DFT results

Within DFT-PBE, hcp Ag (P6₃/mmc, hexagonal) is found to have a lowest q = 0 optical phonon frequency ν_opt (minus sign if imaginary) of 65.23 cm-1.
Within PW91, Au1 Pd1 Sb1 Sn1 (P3m1, trigonal) is found to have an E_form of -0.31 eV per atom.
hcp Zr was studied in DFT-r2SCAN, where its ab-plane electron-phonon resistivity at 300 K equals 44.02 μΩ·cm, its phonon resistivity ρph parallel to c at T = 300 K equals 37.49 μΩ·cm, its total EPC strength λ equals 0.524 and its conduction-electron mean free path at 300 K equals 3.966 nm. Experimentally, it has a resistivity of 42.4 μΩ cm (hexagonal, 293 K), a resistivity of 40 μΩ cm (hcp, 293 K) and an electron–phonon coupling constant of 0.41 (empirical value).
Within DFT-PBE, rock-salt CaS (Fm-3m) (+2.4% uniaxial strain along [001]) is found to have a hole conductivity effective mass (directional harmonic mean) of 0.503 m_0, an E_strain of 4.505 meV per atom and an applied uniaxial stress (σ > 0 for tension) of 2.481 GPa.
Within PET-OMAD-S+D3(BJ) (machine-learned potential), BaMg2Sb2 (P-3m1) (+1.6% biaxial strain in the (0001) plane) is found to have an E_strain of 3.746 meV per atom and an average in-plane normal stress (+ tensile, − compressive) of 1.180 GPa.
Within DFT (LDA), In2 S1 Se1 (R3m, rhombohedral) is found to have an electron band mass of 0.09 m_0.
Within DFT-PBEsol, Al2 Ni1 Rh1 (P4/mmm, tetragonal) is found to have a bulk modulus of 191 GPa.
layered LiRhO₂ was studied in DFT-PBEsol, where its unit-cell edge length a equals 3.049 Å, its lattice parameter c equals 13.90 Å, its crystallographic density Dx equals 6.310 g/cm3 and its mean distance to the closest neighbouring atom equals 2.081 Å. Experimentally, LiRhO2 (R-3m) has a = 3.018, c = 14.2 Å (powder).
Within PBE+D3(BJ), antifluorite Li₂Se (Fm-3m, cubic) is found to have a lowest q = 0 optical phonon frequency ν_opt (minus sign if imaginary) of 308.0 cm-1.
NaZnF3 (Pm-3m) was studied in DFT-PBE (remark: doubtful), where its hole conductivity effective mass (directional harmonic mean) equals 1.328 m_0.
fcc Li was studied in PET-OMAD-S (machine-learned potential), where its volume per atom equals 20.2 Å3/atom. Measurements on Li (Fm-3m) find a volume of 21.35 Å³/atom (diffraction).
NiCuRu (P3m1) was studied in DFT-PBEsol, where its bulk resistivity × MFP, directional mean equals 6.260 10⁻¹⁶ Ω m², its ρλ perpendicular to the c-axis equals 5.385 10⁻¹⁶ Ω m², its ρ0λ along c equals 9.271 10⁻¹⁶ Ω m², its Poisson's ratio from the Hill-averaged bulk and shear moduli equals 0.307, its longitudinal wave speed cL in a polycrystal equals 6.000 km s⁻¹ and its polycrystalline transverse sound velocity equals 3.167 km s⁻¹.
Within RPBE+D3, zinc-blende GaP (F-43m, cubic) is found to have a computed electronic band gap of 1.68 eV. In experiments on GaP (F-43m), the band gap is 2.26 eV (approximate).
C2 N1 Ta1 Zr2 (P-3m1, trigonal) was studied in DFT-PBEsol (remark: without LO-TO splitting), where its maximum zone-center phonon frequency (no LO-TO splitting) equals 644 cm-1.
Cu (Fm-3m) (-1.6% biaxial strain in the (001) plane) was studied in DFT-PBEsol, where its ρλ perpendicular to the c-axis equals 6.496 10⁻¹⁶ Ω m², its ρ0λ along c equals 6.374 10⁻¹⁶ Ω m², its E_strain equals 2.890 meV per atom and its average in-plane normal stress (+ tensile, − compressive) equals -2.834 GPa.
Within DFT-PBEsol, cubic Mg₂Si ([111] axis strained by +2.4%, remaining dimensions unchanged) is found to have an E_strain of 4.253 meV per atom and an applied uniaxial stress (σ > 0 for tension) of 2.628 GPa.
L10 PdAg was studied in DFT-PBE, where its computed electronic band gap equals 0.00 eV.
TaMoW2 (P4/mmm) was studied in vdW-DF-cx, where its computed electronic band gap equals 0.00 eV.
2H-ZnS (-1% axial strain in the [0001] direction) was studied in vdW-DF, where its volume per atom equals 21.6 Å3/atom. Experimentally, unstrained ZnS (P63mc) has a volume of 19.81 Å³/atom (diffraction).
Within HSE06@PBE, β-cristobalite SiO2 (I-42d) is found to have a computed electronic band gap of 7.69 eV. In experiments on SiO2 (phase not stated), the band gap is 9.0 eV (300 K).
Within GFN1-xTB (tight binding), C1 Ge1 (R-3m, rhombohedral) (+2.4% axial strain in the [0001] direction) is found to have a volume per atom of 13.1 Å3/atom.
wurtzite BeTe was studied in DFT-PBEsol, where its volume per atom equals 22.1 Å3/atom.
Within AM05, Ga3 Ni2 (P-3m1, trigonal) is found to have a DOS within ~0.2 eV of EF of 0.270 states/eV per atom.
Ru1 Se2 (Pa-3, cubic) was studied in DFT-PBEsol, where its bulk modulus equals 161 GPa.